DFT results

Formula	Symmetry	Functional	Result	experimental value
orthorhombic Cl2CsRb	Pmma, orthorhombic	HSE	calculated smallest direct band-gap energy Eg,dir 6.58 eV	-
orthorhombic Na2S2Zn	Ibam, orthorhombic	HSE	calculated smallest direct band-gap energy Eg,dir 3.63 eV	-
cubic distrontium silicide	-	HSE	calculated smallest direct band-gap energy Eg,dir 0.77 eV	-
rhombohedral Br3GeLi	R3c, rhombohedral	HSE	calculated smallest direct band-gap energy Eg,dir 3.55 eV	-
orthorhombic BaInKSb2	Ima2, orthorhombic	HSE	calculated smallest direct band-gap energy Eg,dir 1.27 eV; mass density 4.55 g/cm³; E_hull (compound itself excluded from the hull) 8 meV/atom	-
monoclinic INO6Rb2	Cm, monoclinic	HSE	calculated smallest direct band-gap energy Eg,dir 4.12 eV	-
trigonal Au3Cl6Sc	P-31c, trigonal	HSE	calculated smallest direct band-gap energy Eg,dir 2.61 eV; calculated SOC-corrected band gap 2.36 eV	-
TlVOF4	P4	HSE	calculated smallest direct band-gap energy Eg,dir 3.89 eV; calculated SOC-corrected band gap 3.81 eV	-
orthorhombic TlF (thallous fluoride)	Pbcm, orthorhombic	r2SCAN+rVV10	calculated smallest direct band-gap energy Eg,dir 3.33 eV	-
Cs2Te3	Cmc21	HSE	calculated smallest direct band-gap energy Eg,dir 1.27 eV; calculated SOC-corrected band gap 1.10 eV	-
orthorhombic BCd2F4Sb	P212121, orthorhombic	HSE	calculated smallest direct band-gap energy Eg,dir 2.75 eV	-
hexagonal F10NaSb3	P63, hexagonal	rev-vdW-DF2	calculated smallest direct band-gap energy Eg,dir 4.89 eV	band gap = 5.0 eV
rhombohedral O3SbTl	R-3, rhombohedral	HSE	calculated smallest direct band-gap energy Eg,dir 3.53 eV	-
Tl2TeCl6	Fm-3m	HSE	calculated smallest direct band-gap energy Eg,dir 3.36 eV	-
trigonal Ge3O25P6Si2	P-31c, trigonal	HSE	calculated smallest direct band-gap energy Eg,dir 6.61 eV	-
hexagonal ClF13Sr7	P-6, hexagonal	HSE	calculated smallest direct band-gap energy Eg,dir 7.91 eV	-